Calculated properties

When K2CrO2 [Immm] is calculated with r2SCAN, the net magnetic moment is 0.00 μB per atom.

We ran r2SCAN on Ti2RuAl [Fm-3m] and found that its net magnetic moment is 0.00 μB per atom.

When chromic chloride [C2/m, no. 12] is calculated with r2SCAN+rVV10 (remark: the magnetic order is undecided), the net magnetic moment is 0.75 μB per atom. In the lab, CrCl3 (R-3) shows a saturation moment per atom of 0.72 μB (in a saturating field, magnetometry).

We ran r2SCAN+rVV10 on ScAl$_{3}$C$_{3}$ (scandium aluminum carbide) [P6$_{3}$/mmc, no. 194] and found that its net magnetic moment is 0.00 μB per atom.

When GaH2(BH4) [Cmcm] is calculated with r2SCAN+D4, the net magnetic moment is 0.00 μB per atom.

When MoTcFeB2 [Cmmm] is calculated with PBE, the net magnetic moment is 0.00 μB per atom.

When MnAlSiN$_{3}$ [Cc, no. 9] is calculated with r2SCAN, the net magnetic moment is 0.00 μB per atom.

We ran r2SCAN+U on AgNiF$_{4}$ (silver nickel fluoride) [I$\bar{4}$m2, no. 119] and found that its net magnetic moment is 0.00 μB per atom.

When intermetallic NbNiPd [Imm2, no. 44] is calculated with r2SCAN, the net magnetic moment is 0.00 μB per atom.

When LiCrMoF$_{6}$ (lithium chromium molybdenum fluoride) [C2/c, no. 15] is calculated with PBE, the net magnetic moment is 0.11 μB per atom.

When Li2EuIrIn2 [Cmcm] is calculated with r2SCAN, the net magnetic moment is 0.00 μB per atom.

When zinc pyrosulfate [P1, no. 1] is calculated with HSE06, the net magnetic moment is 0.00 μB per atom.